At the PBE level, MgV2O6 (Amm2) (remark: doubtful) shows a reciprocal of the direction-averaged inverse hole effective mass of 2.610 m0.
According to r2SCAN, δ-ZnCl₂ has an E_form of -1.4 eV atom⁻¹. Experimentally, ZnCl2 (Pna21) has a formation enthalpy of -415.1 kJ/mol (at 298 K).
At the r²SCAN+D4 level, a two-dimensional (2D) nanosheet of 2H-GaS (number of layers: 3) shows an ionization potential of 6.1 eV. Measurements on GaS (P63/mmc) find an ionisation energy of 6.5 eV.
At the PBEsol level, the (001) surface of Ni3Al4 (C2/m) (9.1 Å film) shows a work function φ of 4.3 eV.
According to HSE06@PBE, a neutral N vacancy (next to 1 Ge and 2 Si) in GeSi5N8 (I-4) (28-atom cell) has a computed largest energy gap near the Fermi level of 1.733 eV, a computed energy separation between the highest filled and lowest empty states of 1.028 eV, a total magnetization of the cell of 1 μB and a largest local magnetic moment (spin contribution) of 0.168 μB.
According to PBEsol, the (001) surface of Pt2GeSi (P21/c) (7.3 Å film) has an electronic DOS in a window of about ±0.2 eV centered on the Fermi energy of 0.360 states/eV per atom.
At the PET-OMat-S (machine-learned potential) level, the neutral nickel vacancy (V_Ni) in δ-Ni₂Al₃ (30-site supercell, μ_Ni at the Ni-rich limit) shows an E_f of 2.0 eV.
According to PBE, ZrGeTe₄ (Cmc2₁) has an E_form of -0.5 eV atom⁻¹.
At the PET-OMat-S (machine-learned potential) level, FeNiB (Ima2) shows a volume per atom of 9 Å^3/atom.
At the vdW-DF level, a two-dimensional (2D) nanosheet of ordered MoS₁.₅Se₀.₅ (Cm) (number of layers: 2) (remark: doubtful) shows an electron affinity (EA) of 4.1 eV.
According to HSE06, the (0001) surface of SnO2 (P3121) (6.3 Å film) has an ionization potential of 9.0 eV. When SnO2 (rutile, P42/mnm) is measured, the ionisation energy is 8.5 eV.
According to PBEsol, Al₂Cu₂Rh (R3m) has an electronic DOS in a window of about ±0.4 eV centered on the Fermi energy of 0.470 states/eV per atom.
According to PBEsol, the (112̄0) facet of Ba₂PCl (R3̄m) (thickness t = 9.2 Å) has a computed band gap of 1.2 eV.
At the PBEsol level, boron replacing nitrogen (B_N) in TaN (P6̄2m) (1/18 substitution) shows a cell parameter a of 5.211 Å, a lattice constant c of 2.901 Å, an average distance from the impurity site to the 5 nearest atoms of 2.160 Å and a relative variation of the volume per atom of 0.808 %.
According to HSE06, the (0 0 1) facet of α-cristobalite SiO₂ (P4₃2₁2) (thickness t = 8.8 Å) has a computed direct gap Eg,dir of 5.340 eV. In experiments on bulk SiO2 (P42/mnm), the optical gap is 8.75 eV (single crystal, 290 K, optical absorption threshold).
At the PBE level, GaTl₃Au₂ (Fmm2) shows a computed band gap of 0.0 eV.
At the PBEsol level, Ti substituting for Ta in Li2TaNbO6 (R3) (1 in 4) shows a cell parameter a of 5.128 Å, a lattice constant c of 13.78 Å, an average distance from the impurity site to the 6 nearest atoms of 1.973 Å and a relative variation of the volume per atom of -0.476 %.
At the r2SCAN level, a sheet of HfVS4 (C2/m) (1 layer) shows an electronic DOS in a window of about ±0.2 eV centered on the Fermi energy of 0.284 states/eV per atom, a spin polarization near EF of 89.70 % and a largest local magnetic moment (spin contribution) of 1.141 μB.
According to PBE, Ba2Sr3Ta2Nb2O15 (P3m1) (remark: doubtful: it includes the strain energy of another functional's geometry) has a ΔH_mix relative to Ba₅Ta₂Nb₂O₁₅ (P3̄m1) and Sr₅Ta₂Nb₂O₁₅ (P3̄m1) of 4.468 meV per atom.
At the CHGNet 0.3.0 (machine-learned potential) level, the (0 1 0) facet of AlB₂N₃ (Cc) (thickness t = 12.1 Å) shows an E_surf of 1.2 J/m².
According to LDA, Si4GeSn3 (R3m) has an elastic modulus C33 of 147.7 GPa, an elastic modulus C44 of 41.57 GPa, a Poisson's ratio νH in the Hill approximation of 0.229 and a Vickers hardness (empirical model) of 6.921 GPa.
At the SevenNet-l3i5+D3(BJ) (machine-learned potential) level, the neutral hydrogen vacancy (V_H) (site 2 of 2) in NaH₂As₃O₉ (P1̄) (30-atom simulation cell, with respect to the elemental phases) shows an E_f of 2.8 eV.
At the r2SCAN level, ordered W₀.₅Mo₀.₅Pt (Pmm2) shows a cell parameter a of 2.735 Å, a b-axis length of 4.481 Å and a lattice constant c of 4.956 Å.
At the CHGNet 0.3.0 (machine-learned potential) level, AlGaP2 (P-4m2) shows a volume per atom of 21 Å^3/atom.
At the PBE level, indium replacing manganese (In_Mn) in ZrMnO₃ (R3c) (1/8 substitution) shows an energy of substitution of 1.8 eV.
At the r²SCAN+D3(BJ) level, arsenic replacing selenium (As_Se) in SnSSe (P6₃mc) (1 in every 8, with +0.75% equibiaxial strain parallel to (0001) in the ordered crystal's frame) (remark: doubtful: the moment doesn't fit the electron count, so bands are partly filled on this k-mesh) shows a total magnetization of the cell of 0.843 μB and a largest local magnetic moment (spin contribution) of 0.179 μB.
According to MACE-MPA-0 (machine-learned potential), the (010) surface of YIn2Cu3O6 (C2/m) (10.1 Å film) has an E_surf of 0.8 J/m².
At the PBE level, a neutral Sc vacancy (site 1 of 2) in Sc3Al2N5 (R-3m) (40-atom cell, from the pure elements) (remark: doubtful: it includes the strain energy of another functional's geometry) shows an E_f of 9.0 eV.
At the PBEsol level, a two-dimensional (2D) nanosheet of WS₂ shows a cell parameter a of 3.146 Å, an average nearest-neighbor distance of 2.400 Å, a thickness between the outermost atoms of 3.137 Å and a mean bond length at the W site for 6-fold coordination of 2.400 Å.
At the LDA level, ZrCo₂Si₂ (I4/mmm) (remark: doubtful: it includes the strain energy of another functional's geometry) shows an E_form of -0.9 eV atom⁻¹.
At the PBE level, the (100) surface of YPt2Ga2 (I4/mmm) (6.2 Å film) shows an electronic DOS in a window of about ±0.2 eV centered on the Fermi energy of 0.801 states/eV per atom.
At the PBEsol level, MoTaS₃Te (P3m1) (remark: doubtful) shows an electronic DOS in a window of about ±0.4 eV centered on the Fermi energy of 0.382 states/eV per atom.